Experimentally, Sm2CuO4 (I4/mmm) has a = 3.915, c = 11.972 Å (295 K, X-ray powder diffraction). GGA-PBEsol predicts that T′-samarium cuprate has a ρ of 8.085 g/cc, an average nearest-neighbor distance of 2.134 Å, a cell parameter a of 3.869 Å, a c-axis length of 11.75 Å and a mean distance between the samarium site and the 4 closest atoms of 2.284 Å.